First-principles data

formula & symmetry & case & functional & remark & cell volume per atom [Å³ per atom] & lab value \\
\hline
V₂AlO₄ & Fd-3m & Imma input geometry & r2SCAN+rVV10 & not the ground state & 10.1 & volume = 9.82 Å³/atom (diffraction) \\
GaPtMn & F-43m & - & r2SCAN meta-GGA & not the ground state & 17.8 & GaPtMn (P63/mmc): volume = 15.08 Å³/atom (diffraction) \\
AuCsBr₂Cl & Cm & at 0.5 GPa & DFT (PBEsol) & - & 31.0 & - \\
marcasite FeTe₂ & Pnnm & - & DFT (PBEsol) & - & 20.4 & volume = 21.44 Å³/atom (diffraction) \\
Ti₂ZrHfO₈ & C222 & uniaxial strain ∥ [010]: -3% & DFT (PBE) & - & 12.9 & - \\
glaserite NaK₃S₂O₈ & - & - & PET-OMAD-S (machine-learned potential) & - & 14.6 & volume = 14.59 Å³/atom (diffraction) \\
AlGaP₂ & P3m1 & - & PET-MAD-S 1.6+D3(BJ) (machine-learned potential) & - & 20.1 & - \\
TiSiC₂ & P6₃mc & - & DFT (PBEsol) & - & 11.6 & - \\